Calculated properties

tetragonal BVO [P4/nbm, no. 125], uniaxially strained by +0.8% along [100] / B3LYP / calculated band gap: 2.64 eV
beta-silicon nitride [P63/m, no. 176], uniaxially strained by -1% along [1-100] / PBEsol+D3(BJ) / calculated band gap: 4.16 eV [expt.: unstrained Si3N4 (amorphous): band gap = 5.0 eV (stoichiometric)]
monoclinic C1 Ge3 Si3 Sn1 [Cm, no. 8], biaxial ε∥ = -2.25%, (001) plane / GLLB-SC / calculated band gap: 0.43 eV
tetragonal tungsten trisulfide [P4/ncc, no. 130] / HSE / calculated band gap: 1.50 eV
monoclinic Co5 Ru1 [C2/m, no. 12], biaxial ε∥ = -3%, (100) plane / GGA-PBEsol / calculated band gap: 0.00 eV
4H-SiC [P63mc], +1.2% shear strain between [11-20] and [1-100] / GGA-PBE / calculated band gap: 2.31 eV [expt.: unstrained SiC (4H, P63mc): band gap = 3.26 eV (300 K)]
zinc-blende indium nitride / r²SCAN+rVV10 / calculated band gap: 0.00 eV [expt.: band gap = 0.61 eV (zincblende, direct)]
rhombohedral potassium lutetium sulfide [R-3m, no. 166], biaxial ε∥ = -3%, (10-10) plane / PBEsol+D3(BJ) / calculated band gap: 1.67 eV [expt.: KLuS2 (R-3m): optical gap = 4.03 eV (at room temperature, by photoluminescence excitation, on Eu-doped single-crystalline platelets)]
orthorhombic cobalt digermanide [Cmmm, no. 65] / PW91 / calculated band gap: 0.00 eV [expt.: CoGe2 (phase not stated): band gap = 0 eV (metallic, no gap)]
orthorhombic O8 Si3 Zr1 [Fmm2, no. 42] / GGA-PBEsol / calculated band gap: 4.93 eV
SnSi2 [Imma], +4.5% shear strain between [100] and [001] / WC / calculated band gap: 0.00 eV
orthorhombic Al1 Au1 H4 [Cmmm, no. 65], in the AuGaH4 lattice / optB88-vdW (remark: doubtful: the gap is so narrow that the bands may be crossed or inverted) / calculated band gap: 0.12 eV
monoclinic O8 Ti3 Zr1 [P2, no. 3], uniaxially strained by -1.6% along [001] / HSE03 / calculated band gap: 4.19 eV
NbMo [Cmmm], -1.5% biaxial strain in the (100) plane / TPSS / calculated band gap: 0.00 eV
cadmoselite (cadmium selenide), +3% strain along [0001], no Poisson relaxation / LAK / calculated band gap: 1.11 eV [expt.: unstrained CdSe (hexagonal, P63mc): band gap = 1.7 eV]
trigonal Ga1 In1 P2 [P3m1, no. 156], +3% strain along [11-20], no Poisson relaxation / GGA-PBEsol / calculated band gap: 0.45 eV [expt.: unstrained Ga0.5In0.5P (alloy, F-43m): band gap = 1.98 eV]
rhombohedral Au1 Cu1 Li4 Sb2 [R3m, no. 160], biaxial ε∥ = +2%, (0001) plane / PBE0 / calculated band gap: 1.04 eV
rhombohedral hafnium germanate [R-3m, no. 166] / GGA-PBEsol / calculated band gap: 1.60 eV
Ta2VC3 [Immm] / revPBE / calculated band gap: 0.00 eV
In2GaAlS6 [P-6m2] / HSE06@PBE / calculated band gap: 1.30 eV
MgPdTe4 [P21/c] / HSE / calculated band gap: 0.00 eV
AlNbTe4 [I222], +4.5% shear strain between [010] and [001] / B3PW91 / calculated band gap: 1.43 eV
tetragonal Al1 W2 Zn1 [P4/mmm, no. 123] / GGA-PBE / calculated band gap: 0.00 eV
tetragonal As4 In5 P1 [I-4m2, no. 119], uniaxially strained by -1.5% along [110] / r²SCAN / calculated band gap: 0.21 eV